Crystal & Symmetry & System & expt. & Method & Remark & Result \\
\hline
Mo1 S1 Se3 W1 & P2$_1$/m, monoclinic & - & - & GFN1-xTB (tight binding) & doubtful: it relaxed to a cell whose proportions differ from the given one's by over 8% & atomic volume 18.8 Å³/atom \\
Ni1 Pt2 Zn1 & Pmmm, orthorhombic & without spin polarization & - & LAK & doubtful: it includes the strain energy of another functional's geometry & total energy relative to the FM-initialised calculation 346.3 meV per Ni atom \\
C$_{22}$H$_{18}$N$_4$O$_6$S$_2$ & P2$_1$/c, monoclinic & uniaxial [100] strain of +1.5% & unstrained C22H18N4O6S2 (P21/c): volume 9.99 Å³/atom (123 K, diffraction) & r2SCAN+D3(BJ)-ATM & - & atomic volume 10.0 Å³/atom \\
Lu1 Se2 Tl1 & R-3m, rhombohedral & - & - & r2SCAN & - & Voigt–Reuss–Hill shear modulus 26.51 GPa; Hill-averaged Young's modulus 66.29 GPa; elastic constant C$_{11}$ 82.47 GPa; elastic constant C$_{12}$ 22.04 GPa; elastic constant C$_{13}$ 28.14 GPa \\